First-principles data

Crystal  Space group  System  Functional  Result  expt.
C<sub>14</sub>H<sub>4</sub>Se<sub>12</sub>  P2<sub>1</sub>, #4  at the lattice parameters of C<sub>14</sub>H<sub>4</sub>S<sub>12</sub>  r2SCAN+D3(BJ)  theoretical minimum direct band gap 1.036 eV  -
C<sub>14</sub>H<sub>24</sub>Ge<sub>2</sub>  C2/m, #12  -  evGW0@r2SCAN  theoretical minimum direct band gap 7.853 eV  -
Cd<sub>2</sub>CsH<sub>3</sub>O<sub>10</sub>S<sub>2</sub>  C2/m, #12  -  DFT-HSE06  theoretical minimum direct band gap 5.072 eV  -
C<sub>22</sub>H<sub>18</sub>O<sub>2</sub>  P-1, #2  at p = 2 GPa  PBEsol+D3(BJ)  theoretical minimum direct band gap 1.978 eV  -
tantalum(V) oxide  C2/m, #12  -0.75% equibiaxial strain in (010)  DFT-HSE06  theoretical minimum direct band gap 4.883 eV; hole effective mass m<sub>h</sub>* harmonically averaged over directions 1.241 m_0  unstrained Ta2O5 (Amm2): band gap = 4.0 eV (powder, diffuse reflectance)
SbSi  R3m, #160  -  r2SCAN+D3(BJ)  theoretical minimum direct band gap 1.281 eV  -
C3H9ClSi  P21/m  -  TM  theoretical minimum direct band gap 5.858 eV  -
calcium acetylide  I4/mmm, #139  -  B3LYP  theoretical minimum direct band gap 4.250 eV  -
HfS<sub>8</sub>Sn<sub>2</sub>Zr  P2/m, #10  shear strain of +4.5% between the [100] and [010] directions  PBEsol0  theoretical minimum direct band gap 2.224 eV  -
C<sub>6</sub>H<sub>6</sub>BrN  P2<sub>1</sub>/m, #11  -  HSE06+D3(BJ)  theoretical minimum direct band gap 4.887 eV  -
Sr$_3$AsClBr$_2$  P4/mmm  +1% biaxial strain parallel to (001), zero out-of-plane strain  WC  theoretical minimum direct band gap 1.521 eV  -
silver tetrathioarsenate  I-42m, #121  -  evGW@r2SCAN  theoretical minimum direct band gap 1.676 eV  -